Calculated properties

## NaLiSe₂ (space group P6₃/mmc, #194)
SevenNet-l3i5 (machine-learned potential) results
volume: 22.8 Å³/atom

## In₂NAs (space group P3m1, #156)
GGA-PBEsol results
volume: 21.2 Å³/atom

## YRu₃Si₂ (space group P6/mmm, #191), ε_biax = -1% in the (11-20) plane
GGA-PBEsol results
volume: 15.6 Å³/atom

## GdGa (space group Cmcm, #63)
GGA-PBEsol results
volume: 23.7 Å³/atom

## Ga5AlAs6 (space group Cm)
MACE-MPA-0+D3(BJ) (machine-learned potential) results
volume: 22.8 Å³/atom

## BiF₃ (space group Fm-3m, #225), Fm-3m starting geometry
SevenNet-0+D3(BJ) (machine-learned potential) results
volume: 11.6 Å³/atom
measured: volume 12.10 Å³/atom (295 K, diffraction)

## RuPtP2F2 (space group P3m1), at 1.5 GPa
rev-vdW-DF2 results
volume: 16.0 Å³/atom

## Zn₂SSe (space group P-4m2, #115), ε_biax = -2.4% in the (001) plane
SevenNet-0+D3(BJ) (machine-learned potential) results
volume: 20.7 Å³/atom